{"compound": "HfTi3O8", "space_group": "C2/m", "system": "+3% biaxial strain in the (100) plane", "method": "GGA-PBEsol", "theoretical E_gap [eV]": 1.9}
{"compound": "HgZnS2", "space_group": "P3m1", "system": "+1.6% strain applied along the [0001] axis", "method": "HSE06@PBE", "theoretical E_gap [eV]": 1.2}
{"compound": "La2GaAlO6", "space_group": "P4/mbm", "method": "GGA-PBEsol", "theoretical E_gap [eV]": 3.5}
{"compound": "Pb2ZrTiO6", "space_group": "Pmm2", "method": "r²SCAN", "theoretical E_gap [eV]": 2.7}
{"compound": "GaAl2BN4", "space_group": "P3m1", "method": "GGA-PBE", "theoretical E_gap [eV]": 3.6}
{"compound": "rock-salt ScN", "system": "(001) biaxial strain, ε = -3%", "experiment": "unstrained ScN (Fm-3m): band gap 0.9 eV", "method": "r²SCAN", "theoretical E_gap [eV]": 0.2}
{"compound": "CuZnS2", "space_group": "Pmc21", "system": "[100] axis strained by -2.25%, remaining dimensions unchanged", "method": "GGA-PBE", "theoretical E_gap [eV]": 0.0}
{"compound": "rock-salt AgF", "space_group": "Fm-3m", "system": "+1% biaxial (110) strain at constant perpendicular cell length", "experiment": "unstrained AgF (Fm-3m): band gap 2.8 eV", "method": "GGA-PBE", "theoretical E_gap [eV]": 0.0}
{"compound": "Ca2BeF6", "space_group": "Immm", "method": "PBE0@PBE", "theoretical E_gap [eV]": 8.9}
{"compound": "NbN", "space_group": "Fm-3m", "system": "at 2.5 GPa", "experiment": "NbN (δ, cubic, Fm-3m) at ambient pressure: band gap 0 eV (a metal, no gap)", "method": "optB88-vdW", "theoretical E_gap [eV]": 0.0}
{"compound": "coesite (SiO2)", "space_group": "C2/c", "system": "(001) biaxial strain, ε = -4.5%", "experiment": "unstrained SiO2 (phase not stated): band gap 9.0 eV (indirect)", "method": "GLLB-SC", "theoretical E_gap [eV]": 9.7}
{"compound": "GaS", "system": "ultrathin sheet", "method": "HSE06@PBE", "theoretical E_gap [eV]": 3.4}
{"compound": "Ga-jadeite (NaGaSi2O6)", "method": "HSE06@PBE", "theoretical E_gap [eV]": 5.9}
{"compound": "In4GaSbAs4", "space_group": "I4mm", "method": "GGA-PBE", "theoretical E_gap [eV]": 0.0}
{"compound": "ZrTi3O8", "space_group": "P-4m2", "system": "(001) biaxial strain, ε = -1.2%", "method": "PW91", "theoretical E_gap [eV]": 2.2}
{"compound": "W2S3Te", "space_group": "P3m1", "method": "GW (G0W0 from PBE)", "theoretical E_gap [eV]": 0.9}
{"compound": "Al2InGaO6", "space_group": "R3", "method": "GW (G0W0 from PBE)", "theoretical E_gap [eV]": 5.1}
{"compound": "Sn3MgO4", "system": "ultrathin sheet", "method": "GGA-PBEsol", "theoretical E_gap [eV]": 2.6}
{"compound": "Ba2ZrSnO6", "space_group": "P4/mmm", "system": "(001) biaxial strain, ε = +1%", "experiment": "unstrained BaZr0.5Sn0.5O3 (alloy, Pm-3m): band gap 4.2 eV (UV-vis diffuse reflectance at room temperature)", "method": "HSE06@PBE", "theoretical E_gap [eV]": 3.9}
{"compound": "wurtzite BP", "space_group": "P63mc", "system": "(0001) biaxial strain, ε = +1%", "experiment": "unstrained BP (adamantine, F-43m): band gap 2.0 eV (300 K)", "method": "GW (G0W0 from PBE)", "theoretical E_gap [eV]": 1.8}
{"compound": "rutile-type IrO2", "system": "(110) biaxial strain, ε = +1.5%", "experiment": "unstrained IrO2 (rutile, P42/mnm): band gap 0 eV (metallic, no gap)", "method": "SCAN", "theoretical E_gap [eV]": 0.0}
{"compound": "PbHf2SiO8", "space_group": "Pm", "system": "keeping the TiHf2SiO8 lattice", "method": "GGA-PBEsol", "theoretical E_gap [eV]": 2.4}
{"compound": "Mg4As2Se", "space_group": "P4/mmm", "method": "GGA-PBEsol", "theoretical E_gap [eV]": 0.0}
{"compound": "Mg2ZrTiO6", "space_group": "P4/mmm", "system": "at 5 GPa, relaxed from the Cmmm structure", "method": "HSE", "theoretical E_gap [eV]": 2.5}